DFT results

As measured, TiAl (P4/mmm) has a formation enthalpy of -72.7 kJ/mol. We ran DFT (r2SCAN) on titanium aluminide (space group No. 62) and found that its formation energy is -0.43 eV/atom.
Experimentally, unstrained Zr0.5Ti0.5O2 (alloy, Pbcn) has a band gap of 3.65 eV (diffuse reflectance at room temperature). We ran DFT-PBEsol on ordered Zr₀.₅Ti₀.₅O₂ (space group No. 51) (-4.5% biaxial strain in the (001) plane) and found that its calculated smallest direct gap is 2.634 eV.